ordered Ta0.5Nb0.5Ga3 in C2/m, #12 was studied in PET-MAD-S 1.6 (machine-learned potential), where its VRH shear modulus G equals 72.42 GPa and its Hill-averaged Young's modulus equals 178.9 GPa.
A (001)-oriented surface of PtNiSiGe in P2_1, #4 (14.1 Å film) was studied in r2SCAN, where its average DOS within approximately ±0.2 eV of the Fermi level equals 0.338 states/eV per atom.
Within rev-vdW-DF2, neutral W on the Se site (site 2 of 3) in ordered W0.5Mo0.5S0.5Se1.5 in P3m1, #156 (24-atom cell) is found to have a net magnetic moment of the simulation cell (spin only) of 1.999 μB and a maximum atom-resolved spin moment of 1.130 μB.
Hf5GeN8 in R-3m, #166 was studied in r2SCAN, where its cell volume per atom equals 12.7 Å³/atom.
ordered In0.5Ga0.5ScO3 in Cm, #8 was studied in revPBE, where its heat of formation equals -2.46 eV atom⁻¹.
Within SevenNet-0 (machine-learned potential), a (010)-oriented surface of NbMo in Cmmm, #65 (6.9 Å film) is found to have a surface energy γ of 2.58 J m-2.
A Ga-on-Pt substitution in PtHgSn in F-43m, #216 (1 in 8) was studied in PBEsol, where its substitution energy E_sub equals 0.56 eV.
Within r2SCAN, neutral Cu on the Ru site (site 5 of 5) in Ta6NbRu5Cu2 in Pm, #6 (28-atom cell, from the pure elements) (remark: doubtful: it includes the strain energy of another functional's geometry) is found to have a defect formation enthalpy ΔH_f of 1.29 eV.
Within PBEsol, FeNiB2 in Pmn2_1, #31 is found to have a unit-cell edge length a of 3.071 Å, a b lattice parameter of 5.117 Å, a lattice constant c of 3.938 Å, a volumetric mass density of 7.309 g/cm3, a mean NN distance of 1.961 Å and a closest atom–atom distance of 1.851 Å.
Within PET-OMat-S (machine-learned potential), RuIrW2O10 in Cm, #8 is found to have an incompressibility of 187 GPa.
CuAu-I-type GaAs0.5Sb0.5 was studied in revPBE+D3(BJ), where its cell volume per atom equals 25.5 Å³/atom.
Within r2SCAN, a (11-20)-oriented surface of TaSi3C2Ge2 in P3m1, #156 (8.4 Å film) is found to have a work function of 4.74 eV.
fcc titanium was studied in PBEsol, where its unit-cell edge length a equals 4.049 Å, its volumetric mass density equals 4.790 g/cm3, its mean NN distance equals 2.863 Å and its closest atom–atom distance equals 2.863 Å. Experiment gives Ti (fcc, Fm-3m) a = 4.02 Å (film, nanostructure, nanocrystalline, initial growth stage, ion-beam sputtered). Experiment gives Ti (α, hexagonal, P63/mmc) a density of 4.5 g/cm³.
A (001)-oriented surface of rutile (titanium dioxide) (4.5 Å film) was studied in WC, where its ionization potential equals 5.35 eV. In the lab, it shows an ionisation energy of 7.36 eV (single crystal, (001) face, photoelectron spectroscopy).
A (010)-oriented surface of HfMo in Cmmm, #65 (14.7 Å film) was studied in SevenNet-l3i5 (machine-learned potential), where its surface energy γ equals 1.10 J m-2.
Br substituting for Se (site 1 of 7) in WMo3SSe7 in P3m1 (1 in 21) was studied in PET-OMat-S+D3(BJ) (machine-learned potential), where its substitution energy E_sub equals 0.49 eV.
Within PBEsol, a (010)-oriented surface of ordered AlP0.75As0.25 in Cm, #8 (3.9 Å film) is found to have a mean NN distance of 2.314 Å, a height difference between the highest and lowest nuclei in the film of 2.666 Å and a closest atom–atom distance of 2.296 Å.
Within PBE, a (100)-oriented surface of TiPdSi2 in Pmn2_1, #31 (3.9 Å film) is found to have a work function of 4.46 eV.
Within rev-vdW-DF2, BiSb3Se5S in Pm, #6 is found to have a theoretical bandgap energy of 0.19 eV.
silica in Pna2_1, #33 was studied in HSE06@PBE, where its theoretical E_g^dir equals 7.563 eV. Experiment gives SiO2 (P42/mnm) an optical gap of 8.75 eV (single crystal, 290 K, optical absorption threshold).
A neutral Ga interstitial in Ga2TeSe in P3m1 (48-atom cell, from the pure elements) was studied in PBE+D3(BJ), where its defect formation enthalpy ΔH_f equals 1.27 eV.
Within r2SCAN+rVV10, a (11-20)-oriented surface of ordered HgSe0.5Te0.5 in R3m, #160 (11.2 Å film) (remark: doubtful: it includes the strain energy of another functional's geometry) is found to have a surface energy γ of 0.25 J m-2.
Within PBEsol, a Si-on-Al substitution in ordered Ga1.5Al0.5O3 in R3, #146 (1 in 4) is found to have a unit-cell edge length a of 4.966 Å, a lattice constant c of 13.37 Å, an average bond length at the dopant site (6 nearest neighbors) of 1.829 Å and a per-atom volume change ΔV/V_0 of 0.956 %.
Within MACE-MPA-0+D3(BJ) (machine-learned potential), Al3SbP2 in Cc, #9 is found to have a cell volume per atom of 22.6 Å³/atom.
Within HSEsol, a (100)-oriented surface of GaAlO3 in Pmn2_1, #31 (9.2 Å film) (remark: doubtful: the cells may differ in a second way, such as a distortion that only some of them made, so their differences needn't come from the stated change) is found to have a conduction band minimum below the vacuum level of 3.92 eV.
Within PBEsol, InB5N6 in Cm, #8 is found to have an average distance from B to its 4 nearest neighbors of 1.663 Å.
Within PBEsol, a (11-20)-oriented surface of beta-molybdenum diboride (7.5 Å film) is found to have a work function of 4.80 eV.
A free-standing 2D crystal of 2H-gallium(II) sulfide (3 layers) was studied in PBE+D3(BJ), where its ionization potential equals 5.85 eV. Experiment gives GaS (P63/mmc) an ionisation energy of 6.5 eV (ultraviolet photoemission in ultrahigh vacuum).
The (100) surface of monoclinic InGaO3 in C2/m (12.7 Å film) was studied in PBE, where its ionization potential equals 6.67 eV.
Within PW91, a neutral missing Zn atom in ordered ZnGa0.5Al1.5O4 in R-3m, #166 (28-atom cell) is found to have a theoretical maximum gap around the Fermi energy of 3.215 eV and a theoretical energy gap between occupied and unoccupied states of 0.000 eV.
Within PBEsol, a (11-20)-oriented surface of sodium lutetium sulfide in R-3m, #166 (3.9 Å film) is found to have a surface energy γ of 0.72 J m-2.
Sc4AlCu3 in Im-3m was studied in PBE, where its cell volume per atom equals 18.0 Å³/atom.